DFT results

CaAuIn3 (space group I4mm) by r2SCAN -> calculated Eg 0.00 eV
Co4N (space group Pm-3m) by LDA -> calculated Eg 0.00 eV
wurtzite-stannite Cu2ZnGeS4 (space group Pmn2_1), +1.6% uniaxial strain along [010] by PBEsol -> calculated Eg 0.48 eV; vs measured: unstrained Cu2ZnGeS4 (orthorhombic, Pmn21): band gap = 2.04 eV
Nb2Co3Al3 (space group P4mm), +0.75% uniaxial strain along [110] by AM05 -> calculated Eg 0.00 eV
NiAs-type PtSn (space group P63/mmc) by OFR2 -> calculated Eg 0.00 eV; vs measured: band gap = 0 eV (B8_1, a metal, no gap)
NaClF (space group I4/mmm) by WC -> calculated Eg 1.76 eV
Ti3C2As (space group P63/mmc) by HSE06 -> calculated Eg 0.00 eV
SrPb2Hf3O9 (space group Cmmm) by SOGGA11-X -> calculated Eg 6.30 eV
Al5PAs2Sb2 (space group I-4m2) by HSE06 -> calculated Eg 1.52 eV
GaAl3N2P2 (space group P3m1), +1.5% biaxial strain in the (11-20) plane, other dimensions held by WC -> calculated Eg 0.00 eV
NiRhF6 (space group P312) by LDA+U -> calculated Eg 0.00 eV
monoclinic SrBiO3, +3% biaxial strain in the (010) plane by HSE06 -> calculated Eg 1.17 eV
LaMn3O4 (space group Pm-3n) by HSE06 -> calculated Eg 0.00 eV
2H-NbS2, started as trigonal prismatic (2H) by HISS -> calculated Eg 0.00 eV; vs measured: band gap = 0 eV (a metal, no gap)
CdSnZn2O4 (space group P2/m) by SCAN -> calculated Eg 0.21 eV
HfPt3Se5Te3 (space group P3m1) by HSE06 -> calculated Eg 0.00 eV
ZnV2O6 (space group C2), -2% uniaxial strain along [100] by HSE06 -> calculated Eg 4.09 eV; vs measured: ZnV2O6 (C2): optical gap = 2.09 eV (from a Tauc plot for an indirect gap, at an unstated temperature, by diffuse reflectance, on a powder)
C4H12Ge (space group Pnma), on the lattice of C4H12Si by HISS -> calculated Eg 7.59 eV
Y3Ni4As4 (space group Immm) by HSE06 -> calculated Eg 0.00 eV
RhPd3 (space group Pmmm) by PBEsol+SOC -> calculated Eg 0.00 eV
Zr4ZnCdN (space group P-1), on the lattice of Zr4ZnCdO by r2SCAN -> calculated Eg 0.00 eV
Pd3Au2Ga2 (space group C2/m), -3% uniaxial strain along [001], other dimensions held by HSE12s -> calculated Eg 0.00 eV
HfZrO4 (space group I4_1/a), -1% biaxial strain in the (001) plane by LDA -> calculated Eg 4.26 eV
Sc3PdNi2 (space group P4/mmm) by PBEsol+DMFT -> calculated Eg 0.00 eV
C3H20N4S10 (space group Fmm2) by HSE06+D3(BJ) -> calculated Eg 2.44 eV
In3P2Sb (space group I4/mmm), at 1 GPa by HISS -> calculated Eg 0.00 eV
Fe3Al (space group Fm-3m), -0.75% uniaxial strain along [110] by HSEsol -> calculated Eg 0.00 eV; vs measured: unstrained Fe3Al (Fm-3m): band gap = 0 eV (metallic, no gap)
stannite Cu2CdGeSe4, +2% biaxial strain in the (001) plane, other dimensions held by PBEsol -> calculated Eg 0.00 eV; vs measured: unstrained Cu2CdGeSe4 (α, stannite type, I-42m): band gap = 1.29 eV
BeCdO2 (space group I-42d) by HSE06 -> calculated Eg 2.92 eV
InAl3STe5 (space group Cm), at 1.5 GPa by HSE06 -> calculated Eg 1.18 eV
ScTiSnN (space group P-3m1) by PBEsol+DMFT -> calculated Eg 0.00 eV
InGaMgO4 (space group R3m) by HSE06 -> calculated Eg 3.71 eV